Q: What does r2SCAN+rVV10 give for OH2SeCl2 [P1]?
A: The formation energy is -0.7 eV/atom.

Task: estimate the BEEF-vdW result for LaScTe3 [Pnma].
Answer: formation energy -1.4 eV/atom

Q: What does DFT (r2SCAN) give for PbSiS3 [Cmce]?
A: The formation energy is -0.7 eV/atom.

Q: What does DFT (PBE) give for RbTaF6 [Cmcm]?
A: The formation energy is -3.3 eV/atom.

Task: estimate the DFT (r2SCAN) result for NbZn [P4/nmm].
Answer: formation energy 0.1 eV/atom

Q: What does r2SCAN+rVV10 give for Li3AlS3 [Cc]?
A: The formation energy is -1.4 eV/atom.

Task: estimate the r2SCAN+U+rVV10 result for CsMnCl4 [Cmcm].
Answer: formation energy -1.6 eV/atom

Experiment gives UNi2 (P63/mmc) a formation enthalpy of -113.7 kJ/mol (295 K, solution calorimetry in liquid aluminium).
Q: What does DFT (r2SCAN) give for UNi2 [Fd-3m]?
A: The formation energy is -0.2 eV/atom.

Task: estimate the DFT (PBE) result for Ni3PdS4 [P42/m].
Answer: formation energy -0.4 eV/atom

Q: What does r2SCAN+rVV10 give for LiCuCl4 [P-1]?
A: The formation energy is -1.1 eV/atom.

Task: estimate the r2SCAN+rVV10 result for RhSeCl [P63mc].
Answer: formation energy -0.8 eV/atom

Q: What does DFT (r2SCAN) give for double perovskite Ba2CaIrO6?
A: The formation energy is -2.4 eV/atom.

Q: What does r2SCAN+rVV10 give for DyBO3 [Ama2]?
A: The formation energy is -3.4 eV/atom.

In the lab, VI3 (R-3) shows a formation enthalpy of -280.33 kJ/mol (hexagonal, 298 K).
Q: What does r2SCAN+rVV10 give for rhombohedral VI3 [R-3]?
A: The formation energy is -0.7 eV/atom.

Q: What does r2SCAN+U give for MnSiF6 [P-31c]?
A: The formation energy is -3.3 eV/atom.

Task: estimate the DFT (r2SCAN) result for Li2Mg2Hf4Os3 [I4/mmm] (no spin).
Answer: formation energy -0.4 eV/atom

Q: What does PBE0 give for cubic Rb2GeF6 [Fm-3m]?
A: The formation energy is -2.9 eV/atom.

Task: estimate the r2SCAN+rVV10 result for Mn6As2Se3 [R3m].
Answer: formation energy -0.6 eV/atom

Task: estimate the r2SCAN+rVV10 result for Na2CaSb2 [P42/mnm].
Answer: formation energy -0.7 eV/atom

Q: What does r2SCAN+rVV10 give for La2AlRhO6 [P21/c]?
A: The formation energy is -3.1 eV/atom.

When Ni2Si (Pnma) is measured, the formation enthalpy is -33.6 kcal/mol, or -0.486 eV/atom (δ, orthorhombic).
Task: estimate the DFT (r2SCAN) result for Ni2Si [Pnma].
Answer: formation energy -0.5 eV/atom

Q: What does DFT (r2SCAN) give for Fe(OH)2F [Cc]?
A: The formation energy is -1.6 eV/atom.

Task: estimate the DFT (PBE) result for Sm2ZrN3 [C2/m].
Answer: formation energy -1.6 eV/atom

Q: What does r2SCAN+rVV10 give for CsBr2F [Amm2]?
A: The formation energy is -1.5 eV/atom.